{"formula": "tetragonal Rh3Cu", "sg": "P4/mmm, no. 123", "xc": "DFT (PBEsol)", "volume [Å³ per atom]": 13}
{"formula": "orthorhombic Sn2CP4", "sg": "Aea2, no. 41", "xc": "DFT (PBEsol)", "volume [Å³ per atom]": 24}
{"formula": "cubic NiTaF6", "sg": "Fm-3m, no. 225", "xc": "r2SCAN meta-GGA", "volume [Å³ per atom]": 16}
{"formula": "InN", "sg": "F-43m", "xc": "DFT-LDA", "volume [Å³ per atom]": 15, "measured": "InN (P63mc): volume = 15.39 Å³/atom (diffraction)"}